DFT results

* fcc Cu: DFT-PBE density of states within about 0.2 eV of the Fermi energy 0.308 states/eV per atom, average electron speed at the Fermi level 10.77 10⁵ m/s
* LaIrSi3 (I4mm), -2.25% biaxial strain in (110), no Poisson relaxation: vdW-DF-cx density of states within about 0.2 eV of the Fermi energy 0.323 states/eV per atom, energy relative to the unstrained structure 18.37 meV per atom, mean biaxial stress (tension positive) -7.726 GPa
* SnCdSe2 (P4/mmm), uniaxial strain ε = -1.2% along [001]: DFT-PBE density of states within about 0.2 eV of the Fermi energy 0.193 states/eV per atom, energy relative to the unstrained structure 1.279 meV per atom, uniaxial tensile stress (negative in compression) -1.283 GPa
* HfTa2CN2 (P3m1): DFT-PBEsol density of states within about 0.2 eV of the Fermi energy 0.366 states/eV per atom, Drude plasma energy ħω_p averaged over directions 8.156 eV, ab-plane unscreened plasma frequency 8.323 eV, ω_p ∥ c 7.810 eV, (ρλ)_avg over directions 6.685 10⁻¹⁶ Ω m², in-plane ρλ product 6.397 10⁻¹⁶ Ω m²
* γ′-Ni3Al (Pm-3m): DFT-PBE density of states within about 0.2 eV of the Fermi energy 0.876 states/eV per atom, average electron speed at the Fermi level 2.403 10⁵ m/s, spin polarisation in the vicinity of the Fermi level -38.71 %, highest spin magnetic moment among all atomic sites 0.247 Bohr magnetons [experiment: ordered moment = 0.075 μB (cubic Cu3Au type (L1_2), for Ni, magnetisation)]
* SbScSeTe2 (R3m): DFT (LDA) (remark: doubtful) density of states within about 0.2 eV of the Fermi energy 0.020 states/eV per atom
* Bi2FeAlO6 (C2/m), external pressure of 4 GPa: AM05 density of states within about 0.2 eV of the Fermi energy 0.297 states/eV per atom, spin polarisation in the vicinity of the Fermi level -58.80 %
* InBi (P4/nmm): DFT-PBE density of states within about 0.2 eV of the Fermi energy 0.280 states/eV per atom